DFT results

| formula | symmetry | system | method | remark | result | measured |
|---|---|---|---|---|---|---|
| Cu2InGaO4 | P-3m1 | - | rSCAN | doubtful | directional harmonic mean hole mass ⟨1/mh*⟩⁻¹ 3.106 m0 | - |
| CaZn2Sb2 | P-3m1 | - | PBEsol | - | V/N 24.8 A^3/atom | volume = 25.50 Å³/atom (diffraction) |
| Sn3N4 | I-43d, No. 220 | at 20 gigapascals | r2SCAN | - | computed bandgap 1.66 eV | Sn3N4 (γ, spinel, Fd-3m) at ambient pressure: band gap = 1.55 eV |
| orthorhombic SiSe2 | Ibam, No. 72 | - | PBE+D3(BJ) | - | computed Eg (direct) 1.741 eV | - |
| HfTe2 | P-3m1 | - | SCAN | - | mean density of states in a window of roughly ±0.2 eV centred on EF 0.249 states/eV per atom; average Fermi velocity 4.887 10⁵ m/s | - |
| 15R-SiC | R3m, No. 160 | - | PBEsol | - | computed bandgap 1.85 eV | band gap = 2.99 eV (15-layer polytype, optical) |
| ordered Sn0.25Ge0.75Se | Cmmm, No. 65 | - | PET-OMat-S (machine-learned potential) | - | incompressibility 54 GPa | - |
| MoCrS4 | P-6m2, No. 187 | - | GW (G₀W₀@PBE) | - | computed Eg (direct) 1.429 eV | - |
| TaSiC2 | Pm, No. 6 | ε_[001] = -2.25%, uniaxial | SCAN | - | mean density of states in a window of roughly ±0.4 eV centred on EF 0.316 states/eV per atom | - |
| MgMnO2 | Cm | - | PBE+U | not the ground state | magnetic moment 1.25 Bohr magnetons per atom | - |
| 2H-BaMnO3 | P6_3/mmc, No. 194 | ↑↓↑↓ spin stacking of (0001) planes | AM05 | - | magnetic moment 0.00 Bohr magnetons per atom | - |
| ordered In0.6Al0.4As | Cm, No. 8 | +3% (100) biaxial strain | MACE-MPA-0+D3(BJ) (machine-learned potential) | - | strain-induced change in total energy 14.93 meV/atom; mean in-plane stress σ∥ (positive = tensile) 3.001 GPa | - |
| IrMoO5 | Amm2 | +2.4% biaxial strain in the (001) plane | MACE-MPA-0 (machine-learned potential) | - | V/N 14.1 A^3/atom | - |
| Mg3Se2Te | P-3m1, No. 164 | - | PBEsol | - | unit-cell parameter a 3.963 Å; lattice constant c 9.713 Å; crystal density 4.505 g/cm³; mean nearest-neighbor separation 2.782 Å | - |
| ordered CdS0.5Se0.5 | P3m1, No. 156 | - | PBEsol | - | computed bandgap 0.64 eV | - |
| ordered PdGe0.5Si0.5 | P2_1/m, No. 11 | ε_[010] = +2.25%, uniaxial | PBE | - | unit-cell parameter a 5.688 Å; b 3.582 Å; lattice constant c 6.240 Å; crystal density 8.191 g/cm³; mean nearest-neighbor separation 2.475 Å; smallest first-neighbour distance of palladium 2.439 Å | - |
| PdNi3Ge4 | Pm, No. 6 | ε_[001] = -2.25%, uniaxial | PBE | - | V/N 14.5 A^3/atom | - |
| ordered Pt2Ge0.5Si0.5 | P-6m2, No. 187 | - | PET-OMat-S (machine-learned potential) | - | E_form -0.35 eV atom⁻¹ | - |
| ordered In0.5Ga0.5Se0.5Te0.5 | P-3m1, No. 164 | -1% (0001) biaxial strain | r2SCAN+rVV10 | without LO-TO splitting | top zone-centre optical mode 260 cm^-1 | - |
| TiAlO3 | P6_3/mmc, No. 194 | - | PBEsol | doubtful: the average over energy may be far from the value at the Fermi level itself, and can even change the other way | mean density of states in a window of roughly ±0.2 eV centred on EF 0.388 states/eV per atom | - |
| ordered InAl0.5Ga0.5O3 | R3, No. 146 | -2% (0001) biaxial strain | HSE06@PBE | - | computed bandgap 3.68 eV | - |
| Pb2TiRuO6 | P4/mmm, No. 123 | - | PBE | - | mean density of states in a window of roughly ±0.2 eV centred on EF 0.411 states/eV per atom | - |
| 2H-CuInO2 | - | +2.4% (0001) biaxial strain | PBE | - | V/N 14.7 A^3/atom | unstrained CuInO2 (R-3m): volume = 13.60 Å³/atom (diffraction) |
| hematite (Fe2O3) | - | +1.5% (0001) biaxial strain | PBE | - | V/N 10.3 A^3/atom | unstrained Fe2O3 (R-3c): volume = 10.04 Å³/atom (diffraction) |